First-principles data

Task: estimate the r²SCAN result for Ca3Ag2Zn (space group P2/m).
Answer: unit-cell parameter a 5.193 Å, cell parameter along the b axis 3.641 Å, c-axis length 8.284 Å, mass density 4.476 g/cc, mean nearest-neighbour distance 3.170 Å and mean Ca–neighbor distance (8 nearest neighbors) 3.183 Å

Q: What does HSE06+D3 give for RhAlBr6 (space group C2)?
A: The unit-cell parameter a is 6.326 Å, the cell parameter along the b axis is 10.95 Å, the c-axis length is 6.632 Å, the mass density is 4.617 g/cc, the mean nearest-neighbour distance is 2.476 Å and the β (conventional cell) is 107.5 °.

Task: estimate the r²SCAN result for ordered GaAs0.8Sb0.2 (space group R3m).
Answer: unit-cell parameter a 4.075 Å, c-axis length 49.94 Å, mass density 5.342 g/cc, mean nearest-neighbour distance 2.468 Å, shortest Ga nearest-neighbour distance 2.445 Å and distance from gallium to the furthest atom in its first coordination sphere 2.644 Å

Q: What does r²SCAN give for RbK3N4F2 (space group Cm) (at 10 GPa)?
A: The unit-cell parameter a is 14.10 Å, the cell parameter along the b axis is 3.256 Å, the c-axis length is 6.673 Å, the mass density is 3.249 g/cc, the mean nearest-neighbour distance is 1.976 Å and the shortest Rb nearest-neighbour distance is 2.619 Å.

Task: estimate the HSE06+D3 result for hafnium trisulfide (space group P21/m) (+2% strain applied along the [100] axis).
Answer: unit-cell parameter a 5.181 Å, cell parameter along the b axis 3.569 Å, c-axis length 9.097 Å, mass density 5.463 g/cc, mean nearest-neighbour distance 2.310 Å and shortest S nearest-neighbour distance 2.057 Å
When HfS3 (P21/m) is measured, a = 5.092, b = 3.595, c = 8.967 Å (diffraction, on the paper's own axes). When unstrained HfS3 (P21/m) is measured, the density is 5.7 g/cm³.

Task: estimate the HSE result for Pb4MgS5 (space group R-3m) (at 0.5 GPa).
Answer: unit-cell parameter a 4.089 Å, c-axis length 50.80 Å, mass density 6.862 g/cc, mean nearest-neighbour distance 2.880 Å, shortest Mg nearest-neighbour distance 2.720 Å and distance from magnesium to the furthest atom in its first coordination sphere 2.720 Å

Q: What does r²SCAN give for Ta4InC2P (space group P-6m2)?
A: The unit-cell parameter a is 3.236 Å, the c-axis length is 12.85 Å, the mass density is 12.73 g/cc and the mean nearest-neighbour distance is 2.339 Å.

Task: estimate the r²SCAN result for A15 V3Ge.
Answer: unit-cell parameter a 4.736 Å, mass density 7.051 g/cc and mean nearest-neighbour distance 2.438 Å
As measured, V3Ge (Pm-3n) has a = 4.769 Å (beta-W type (A15), X-ray diffraction).